DFT results

## TaHf2W3 in P4/mmm, on the lattice of TaNb2W3
TPSS results
density of states within about 0.2 eV of the Fermi level: 1.206 states/eV per atom

## Zr3Co2In3 in P-62m
r²SCAN results
remark: without LO-TO splitting
highest zone-center phonon: 214 cm⁻¹

## strontium monoxide (SrO) in P6_3mc
GGA-PBEsol results
volume: 21.2 Å³ per atom
experiment: SrO (Fm-3m): volume = 17.18 Å³/atom (diffraction)

## strontium hexafluoroplumbate(IV) (SrPbF6) in R-3
GGA-PBEsol results
bulk modulus: 44 GPa

## Pb2SeTe in P4/nmm
HSE06 results
remark: without LO-TO splitting
highest zone-center phonon: 123 cm⁻¹

## C6N6O3 in P6_3/m, under an applied pressure of 2 GPa
r2SCAN+D3(BJ) results
lowest optical phonon at the zone centre (negative if imaginary): 80.25 cm⁻¹

## KNaCdSnS4 in I-4
WC results
remark: doubtful: it includes the strain energy of another functional's geometry
energy of mixing from K2CdSnS4 and Na2CdSnS4 in the I-4 structure: -14.37 meV/atom

## Cu2InSb2 in P-3m1
r²SCAN results
volume: 22.2 Å³ per atom